Simulation summary

WGeSi (space group I4mm), (110) surface, 7.0 Å film | r2SCAN+D3(BJ)-ATM | workfunction 4.3 eV
NdOI (space group P4/nmm), sheet, 1 layer | PET-OMat-S+D3(BJ) (machine-learned potential) | cleavage energy Ecl 0.3 J/m2
W3MoS4Se4, two-dimensional (2D) nanosheet | PBE (remark: doubtful: it includes the strain energy of another functional's geometry) | enthalpy of mixing from the two-dimensional end members WSSe and MoSSe of the same structure type -1.688 meV per atom
SnGeS2, two-dimensional (2D) nanosheet | LDA | computed largest energy gap near the Fermi level 1.013 eV | computed ε(lowest unoccupied) − ε(highest occupied) 1.013 eV
TiK2F6 (space group P-3m1) | r2SCAN | V/N 14 Å³ per atom [measured: volume = 14.63 Å³/atom (diffraction)]
PrSbTe (space group P4/nmm), (100) face, 4.3 Å film | PBEsol | magnetization M 0.7 μB per atom
GeSb2Se4 (space group R3m), two-dimensional (2D) nanosheet, 2 layers | HSE03 (remark: doubtful: the step to a band edge, which was taken from another method's bands, may not hold here) | computed Eg 0.0 eV
Al2ZnNi (space group P21/m), (100) face, 6.2 Å film | BLYP (remark: doubtful: it includes the strain energy of another functional's geometry) | specific surface energy 0.8 J/m2
Ga6IrCo (space group Pmn21) | PBE (remark: doubtful: it includes the strain energy of another functional's geometry) | ΔH_mix relative to IrGa3 (P42/mnm) and CoGa3 (P42/mnm) -5.662 meV per atom
RuB2 (space group Pmmn), neutral B interstitial, 24-atom cell | r2SCAN | maximum host-atom displacement 0.139 angstrom
Ga4Al3Zn (space group Cm) | PET-MAD-S 1.6 (machine-learned potential) | compression modulus 67 GPa
PtNi5Si3 (space group Amm2) | AM05 (remark: doubtful: it relaxed to a cell whose proportions differ from the given one's by over 8%) | density of states within about 0.4 eV of the Fermi energy 0.451 states/eV per atom | ΔH_mix relative to Pt2Si (P-62m) and Ni2Si (P-62m) 41.35 meV per atom
R8 Ge (space group R-3), substitutional As (AsGe) (site 2 of 2), 1 in 32 | r2SCAN | energy of substitution 0.3 eV
Sn3S2TeSe3, two-dimensional (2D) nanosheet | PBE+D3 (remark: doubtful: it includes the strain energy of another functional's geometry) | E_f -0.3 eV atom⁻¹
MnTe2, (001)-cut slab, about 8 Å thick, with Cr for the outermost Mn | LDA | magnetization M 0.8 μB per atom
ScLiS2 (space group R-3m) | PBE | lattice constant a 3.692 angstrom | c lattice constant 18.26 angstrom | density 2.682 g/cc | nearest-neighbor distance averaged over all atoms 2.602 angstrom | minimum interatomic distance 2.585 angstrom [measured: a = 3.687, c = 18.318 Å (α-NaFeO2 type)]
HfC, (001)-cut slab, about 12 Å thick | WC | density of states within about 0.2 eV of the Fermi energy 0.146 states/eV per atom
SnGeBi4Te8 (space group C2/m), sheet, 1 layer | HSE06@PBE | computed min. direct gap 1.366 eV
chalcopyrite MgSiN2, neutral missing Mg atom (VMg), 32-atom cell | PBE0 | computed largest energy gap near the Fermi level 2.405 eV | computed ε(lowest unoccupied) − ε(highest occupied) 1.864 eV | M_tot per cell 2 μ_B | max. atomic spin moment ms 0.342 μ_B [measured: undoped MgSiN2 (wurtzite-type superstructure, orthorhombic, Pna21): band gap = 5.6 eV (powder, X-ray absorption and emission spectroscopy)]
δ-TiH2 (space group Fm-3m), (111) surface, 17.9 Å film | PBE | density of states within about 0.2 eV of the Fermi energy 0.677 states/eV per atom
TaWSi4 (space group Cmmm) | PET-OMat-S (machine-learned potential) | V/N 14 Å³ per atom
ZrAsBr (space group P3m1), two-dimensional (2D) nanosheet, 1 layer | MACE-MPA-0+D3(BJ) (machine-learned potential) | E_f -0.9 eV atom⁻¹
zinc-blende CdS (space group F-43m) | PBEsol | direction-averaged hole mass mh (harmonic mean) 0.264 m_e | isotropic shear modulus μ (Hill approximation) 17.51 GPa | modulus of elasticity (Hill average) 47.98 GPa | elastic constant C11 74.21 GPa | elastic constant C12 54.92 GPa | elastic constant C44 26.10 GPa [measured: CdS (P63mc): Young's modulus = 42 GPa; CdS (hexagonal, P63mc): shear modulus = 15 GPa (293 K, polycrystal average from single-crystal data); CdS (phase not stated): hole mass = 0.8 m_e (weighted average)]
Ga2Al4Se5S, two-dimensional (2D) nanosheet | PW91 | electron affinity (EA) 3.8 eV